First-principles data

rhombohedral BSe (boron monoselenide) (space group R-3m) | r2SCAN+rVV10 (remark: without LO-TO splitting) | top zone-centre optical mode 1042 1/cm
orthorhombic GaO (gallium(II) oxide) (space group Immm) | r2SCAN (remark: without LO-TO splitting) | top zone-centre optical mode 584 1/cm
Al4SnS7 (space group Pmn21) | r2SCAN (remark: without LO-TO splitting) | top zone-centre optical mode 540 1/cm
monoclinic bismuth chromite | r2SCAN+U (remark: without LO-TO splitting) | top zone-centre optical mode 692 1/cm
tetragonal RbInTe2 (space group I4/mcm) | r2SCAN+rVV10 (remark: without LO-TO splitting) | top zone-centre optical mode 188 1/cm
monoclinic BiFeO3 (bismuth iron oxide) (space group Pm) | r2SCAN+U (remark: without LO-TO splitting) | top zone-centre optical mode 626 1/cm; vs experimental value: BiFeO3 (R3c): highest zone-centre phonon 598.84 cm⁻¹ (E mode, highest Raman-active mode)
monoclinic Pb5Zr3Ti2O15 (PZT 60/40) (space group Cm) | r2SCAN (remark: without LO-TO splitting) | top zone-centre optical mode 804 1/cm
hexagonal BaGaAsO (space group P63mc) | r2SCAN (remark: without LO-TO splitting) | top zone-centre optical mode 637 1/cm
cubic YSc3O6 (space group Ia-3) | r2SCAN (remark: without LO-TO splitting) | top zone-centre optical mode 652 1/cm
monoclinic NaFe(SO4)F (space group C2/c) | r2SCAN+U (remark: has imaginary modes; without LO-TO splitting) | top zone-centre optical mode 1146 1/cm
orthorhombic Er3GaS6 (space group Cmc21) | r2SCAN (remark: without LO-TO splitting) | top zone-centre optical mode 378 1/cm
orthorhombic Sr3VO6 (space group Cmc21) | r2SCAN (remark: without LO-TO splitting) | top zone-centre optical mode 850 1/cm
triclinic La2FePtO6 (space group P-1) | r2SCAN+U (remark: has imaginary modes; without LO-TO splitting) | top zone-centre optical mode 644 1/cm
orthorhombic BaTeS3 (space group Pna21) | r2SCAN+rVV10 (remark: without LO-TO splitting) | top zone-centre optical mode 371 1/cm
monoclinic NiCr3(PO4)4 (space group Pm) | r2SCAN+U (remark: without LO-TO splitting) | top zone-centre optical mode 1201 1/cm
rock-salt zinc monoselenide | r2SCAN (remark: has imaginary modes; without LO-TO splitting) | top zone-centre optical mode 53 1/cm; vs experimental value: ZnSe (zincblende, F-43m): highest zone-centre phonon 207 cm⁻¹ (Raman scattering)
AgHg3SbO6 (space group R-3c) | r2SCAN (remark: without LO-TO splitting) | top zone-centre optical mode 676 1/cm
monoclinic Ba2NbF8 (space group Cm) | r2SCAN (remark: without LO-TO splitting) | top zone-centre optical mode 582 1/cm
monoclinic AlRuO4 (space group P21/c) | r2SCAN (remark: without LO-TO splitting) | top zone-centre optical mode 798 1/cm
monoclinic AlP2O6F (space group C2/c) | r2SCAN (remark: has imaginary modes; without LO-TO splitting) | top zone-centre optical mode 1392 1/cm
trigonal SrTa2O6 (strontium metatantalate) (space group P-31m) | r2SCAN (remark: has imaginary modes; without LO-TO splitting) | top zone-centre optical mode 767 1/cm
monoclinic CaMo(BO3)2 (space group C2/c) | r2SCAN+U (remark: has imaginary modes; without LO-TO splitting) | top zone-centre optical mode 1369 1/cm
orthorhombic CuZnPtO4 (space group Imma) | r2SCAN (remark: without LO-TO splitting) | top zone-centre optical mode 641 1/cm
monoclinic SrGe(PO4)2 (space group C2/m) | r2SCAN (remark: without LO-TO splitting) | top zone-centre optical mode 1208 1/cm